Calculated properties

LDA run on GaSF (space group No. 38) finished: computed band gap = 1.9 eV
rev-vdW-DF2 run on Sn2ZnO2Cl2 (space group C2/m) finished: computed band gap = 2.2 eV
HSE06 run on Cr2V5Mn (space group No. 139) finished: computed band gap = 0.0 eV
HSE06 run on ScAgV2O7 (space group C2), -2.4% uniaxial strain along [100] finished: computed band gap = 3.4 eV
HSE06 run on Mo5CrTa6 (space group No. 71), +1.5% biaxial strain in the (010) plane finished: computed band gap = 0.0 eV
r2SCAN run on Y4STe5 (space group C2/m), on the lattice of Sc4STe5 finished: computed band gap = 0.0 eV
HSE06 run on Zr3Pd4In2 (space group P-3m1), at 3 GPa finished: computed band gap = 0.0 eV
rev-vdW-DF2 run on SeO2 (space group P212121), at 2 GPa finished: computed band gap = 3.2 eV
MN12-SX run on Ge2S3H2 (space group No. 148) finished: computed band gap = 3.2 eV
TPSS run on AlNa2BO4 (space group No. 82) finished: computed band gap = 5.0 eV
LAK run on PdF3 (space group No. 167), +3.6% biaxial strain in the (10-10) plane finished: computed band gap = 0.0 eV
PBEsol run on Ga8N4P2SbAs (space group No. 8) finished: computed band gap = 0.0 eV
rev-vdW-DF2 run on SnGe2S3 (space group No. 11), on the lattice of SnGe2Se3 finished: computed band gap = 0.4 eV
M05-2X run on CSi5 (space group No. 21) finished: computed band gap = 2.4 eV
TM run on Cu3ZrS4 (space group No. 215), -1% biaxial strain in the (001) plane finished: computed band gap = 0.0 eV
r2SCAN run on V5CoGe2 (space group P-4m2) finished: computed band gap = 0.0 eV
PBEsol run on CuLi3F6 (space group No. 146) (remark: doubtful: the cells may be in different spin or electronic states, so their differences needn't come from the stated change) finished: computed band gap = 1.1 eV
HSEsol run on Pt9Zr2Mg (space group No. 123), +2% biaxial strain in the (110) plane finished: computed band gap = 0.0 eV
HSE06 run on C38-type AlMnGe, -0.5% uniaxial strain along [100] finished: computed band gap = 0.0 eV [lab value: unstrained AlMnGe (P4/nmm): band gap = 0 eV (metallic, no gap)]
LDA run on PtTe2 (space group P-3m1), +1% biaxial strain in the (0001) plane finished: computed band gap = 0.0 eV [lab value: PtTe2 (layered 1T, P-3m1): band gap = 0.5 eV (monolayer, scanning tunneling spectroscopy)]
HSEsol run on PtHfSe4 (space group No. 12) finished: computed band gap = 0.5 eV
LDA run on C10H12Br2CuN4O2 (space group No. 2), at 2 GPa (remark: doubtful: the gap is so narrow that the bands may be crossed or inverted) finished: computed band gap = 0.1 eV
HSE06 run on B19 PdTi, -3.6% uniaxial strain along [100] finished: computed band gap = 0.0 eV
LAK run on tetragonal Mo2B finished: computed band gap = 0.0 eV [lab value: band gap = 0 eV (a metal, no gap)]
GW (G0W0@PBEsol) run on HgAg2SiS4 (space group No. 31), -3% biaxial strain in the (001) plane finished: computed band gap = 1.3 eV
RS-DDH run on Mg3TeSe2 (space group No. 71), +2% biaxial strain in the (010) plane, other dimensions held finished: computed band gap = 1.5 eV
HSE06 run on Li2O (space group P42/mnm) finished: computed band gap = 5.2 eV [lab value: Li2O (Fm-3m): optical gap = 6.6 eV (optical absorption)]
HSE12s run on ordered ZnSn0.75Si0.25P2 (space group No. 5), +2.4% biaxial strain in the (001) plane, other dimensions held finished: computed band gap = 1.8 eV
HSE06 run on ScGaO3 (space group No. 160), on the lattice of GaAlO3 finished: computed band gap = 4.7 eV
HSE06 run on GaCuSi2O6 (space group No. 146), at 10 GPa finished: computed band gap = 2.9 eV
LDA run on C12H4I4O2S4 (space group No. 2), -1% biaxial strain in the (100) plane finished: computed band gap = 0.0 eV
HSE12s run on PdFeP (space group No. 129) finished: computed band gap = 0.0 eV